TiIn3N4 [Pm, no. 6]; PBEsol; atomic volume: 14.8 Å^3/atom
TeS2 [C2, no. 5]; HSE06+D3; atomic volume: 29.6 Å^3/atom
PbSe2 [Fd-3m]; r²SCAN; atomic volume: 29.7 Å^3/atom
γ-InSe [R3m, no. 160]; HSE06+D3(BJ); atomic volume: 28.1 Å^3/atom
BiSb3Se6 [Cm]; HSE06+D3(BJ); atomic volume: 26.6 Å^3/atom
CsK2I3 [P-3m1]; PBEsol; atomic volume: 46.9 Å^3/atom
Zr4GeC2S [P-6m2]; LDA; atomic volume: 15.4 Å^3/atom
Sn3Te2Se [P-3m1]; r²SCAN; atomic volume: 30.5 Å^3/atom
WC-type NbN, ε_[11-20] = -3%, uniaxial; HSE06; atomic volume: 10.5 Å^3/atom [expt.: unstrained NbN (P-6m2): volume = 10.44 Å³/atom (diffraction)]
Pb2SBr2 [R-3m, no. 166]; SCAN+rVV10; atomic volume: 31.1 Å^3/atom
RbVCl6 [C2/m, no. 12]; HSE06; atomic volume: 31.8 Å^3/atom
AlB4N5 [I-4m2, no. 119]; LDA; atomic volume: 6.6 Å^3/atom
Li2TaNbO4 [P-3m1], 2 + 2 superlattice; r²SCAN; atomic volume: 9.5 Å^3/atom
Zn2SnSiN4 [Pm, no. 6]; PET-OMAD-S (machine-learned potential); atomic volume: 12.0 Å^3/atom
SnCdHg3S5 [R3m, no. 160]; BLYP; atomic volume: 30.5 Å^3/atom
SrRuIrGa2 [I-4m2, no. 119]; PBEsol; atomic volume: 18.7 Å^3/atom
ordered SnSe0.5Te0.5 [R-3m, no. 166]; LDA; atomic volume: 28.0 Å^3/atom
La2ZnSi [Pmc21, no. 26]; HSE06; atomic volume: 27.0 Å^3/atom
Cd2Si2AsN3 [C2, no. 5]; PET-OMat-S (machine-learned potential) (remark: doubtful: it relaxed to a cell whose proportions differ from the given one's by over 8%); atomic volume: 15.6 Å^3/atom
In2GaP2As [I-4m2], -1.5% biaxial strain in the (001) plane; PBEsol; atomic volume: 24.0 Å^3/atom
Ti2PtAgAl2 [P-6m2, no. 187]; PET-OMAD-S (machine-learned potential); atomic volume: 15.4 Å^3/atom
Sc3RuAg2 [P4/mmm, no. 123]; HSEsol; atomic volume: 18.3 Å^3/atom
TaIrSi [F-43m, no. 216]; TPSS; atomic volume: 17.3 Å^3/atom [expt.: TaIrSi (Pnma): volume = 14.64 Å³/atom (diffraction)]
CdSn [Pm-3m, no. 221]; r²SCAN; atomic volume: 25.2 Å^3/atom
AlSb [F-43m], +1% uniaxial strain along [110]; PET-MAD-S 1.6 (machine-learned potential); atomic volume: 29.7 Å^3/atom [expt.: unstrained AlSb (F-43m): volume = 28.86 Å³/atom (diffraction)]
1T-PtSe2; rVV10; atomic volume: 21.8 Å^3/atom [expt.: volume = 20.18 Å³/atom (diffraction)]
BSi2As [I-42d, no. 122], under 4.5 GPa; r²SCAN0; atomic volume: 15.5 Å^3/atom
MgBeZn2O4 [I-42m, no. 121]; r²SCAN+rVV10; atomic volume: 10.3 Å^3/atom
B7NAs6 [I-4m2]; r²SCAN; atomic volume: 12.5 Å^3/atom
TiMo [Cmmm, no. 65]; PET-OMAD-S (machine-learned potential); atomic volume: 15.4 Å^3/atom
Ba3HfTiSnO9 [P3m1]; PBEsol; atomic volume: 13.6 Å^3/atom
SrN6 [Fddd, no. 70]; B3LYP+SOC; atomic volume: 15.7 Å^3/atom